[PET-OMat-S (machine-learned potential)] LiLaTi2O6 (I-42m), at 3 GPa: volume = 11.3 Å³ per atom
[PET-OMAD-S (machine-learned potential)] InBP2 (R3m): volume = 17.8 Å³ per atom
[DFT (LDA)] orthorhombic In2AlAs2Sb (Imm2, #44), +1% uniaxial strain parallel to [001]: longest distance from As to its first shell of neighbours = 2.631 Å, mean transverse strain = -0.331 %
[GFN1-xTB (tight binding)] hcp Cu (P63/mmc, #194): volume = 14.0 Å³ per atom [expt.: Cu (Fm-3m): volume 11.81 Å³/atom (diffraction)]
[DFT (LDA)] orthorhombic Mn2RuCo (Pmmm, #47): volume = 11.2 Å³ per atom
[DFT-PBE] Hf2Pd (I4/mmm): lowest optical phonon at the zone centre (negative if imaginary) = 109.4 cm⁻¹
[MACE-MPA-0 (machine-learned potential)] Mg3SnO4 (Cmmm), on the lattice of Mg3ZnO4 (remark: without LO-TO splitting): highest zone-center phonon frequency = 671 cm⁻¹
[HSE06@PBE] monoclinic Ga2AlPAs2 (Cm, #8), ε_biax = -1% in the (001) plane: calculated smallest direct gap = 2.203 eV
[DFT (LDA)] hexagonal TaTiCo6 (P-6m2, #187), keeping the TaVCo6 lattice: calculated band gap = 0.00 eV
[PBE+D3(BJ)] CdI2-type PtSe2, ε_biax = +2% in the (0001) plane: density of states within about 0.2 eV of the Fermi level = 0.247 states/eV per atom, energy relative to the unstrained cell = 9.334 meV/atom, mean in-plane stress, positive in tension = 3.760 GPa
[DFT-PBEsol] monoclinic Ti3NiSi4 (Pm, #6), ε_biax = -3% in the (100) plane: volume = 13.2 Å³ per atom
[r2SCAN+D3(BJ)] trigonal In4Ga4SSe7 (P3m1, #156), ε_biax = -1.5% in the (0001) plane: energy relative to the unstrained cell = 4.185 meV/atom, mean in-plane stress, positive in tension = -1.668 GPa